Computed values

hybrid DFT (HSE06) run on Ga2SSe2 [C2/m], on the lattice of Sc2SSe2 finished: calculated minimum direct energy gap = 1.293 eV
PET-OMat-S (machine-learned potential) run on monoclinic ordered K0.5Rb0.5CdSbCl6 [C2] finished: mean atomic volume = 33 Å³/atom
AM05 run on UAsTe [P4/nmm], +3% biaxial strain in the (001) plane finished: magnetic moment per atom = 0.7 μB/atom; vs experimental value: unstrained UAsTe (I4/mmm): saturation moment per atom 0.43 μB (magnetization)
SevenNet-l3i5 (machine-learned potential) run on orthorhombic Rh21PdPt2 [Immm] finished: E_form = 0.0 eV atom⁻¹
hybrid DFT (HSE06) run on Hf2Pt2S3Se5 [Pm] finished: threshold energy for strong absorption (10 per micrometer) = 1.959 eV, reflectance R at λ = 589 nm = 42.59 %, n at 589 nm = 4.633, k (589 nm) = 0.741, n at 193 nm = 2.450, k (193 nm) = 1.674
DFT (PBEsol) run on tetragonal V2FeNi3 [P4/mmm] finished: average DOS within approximately ±0.2 eV of the Fermi level = 0.847 states/eV per atom, spin polarization around the Fermi energy = -2.11 %, highest spin magnetic moment among all atomic sites = 2.427 μ_B
DFT (r2SCAN) run on tetragonal Ag9Cu [P4/m] finished: E_form = 0.0 eV atom⁻¹
HSE06@PBE run on β-tridymite SiO2 [P63/mmc] finished: calculated electronic band gap = 7.2 eV; vs experimental value: SiO2 (amorphous, fused silica): band gap 9.0 eV (298 K)
PET-OMat-S (machine-learned potential) run on rhombohedral Hf2Si5C7 [R3m] finished: E_form = -0.1 eV atom⁻¹
PET-OMat-S (machine-learned potential) run on orthorhombic Cs2AuBi [Cmcm], -1.5% biaxial strain in the (001) plane finished: elastic strain energy = 1.086 meV per atom, direction-averaged in-plane stress σip (positive for tension) = -0.311 GPa
r²SCAN+rVV10+SOC run on trigonal La2Au6Si [P-3m1] finished: mean atomic volume = 21 Å³/atom
PET-MAD-S 1.6 (machine-learned potential) run on K2InGaSb2 [Cm] (remark: without LO-TO splitting) finished: top zone-centre optical mode = 190 cm⁻¹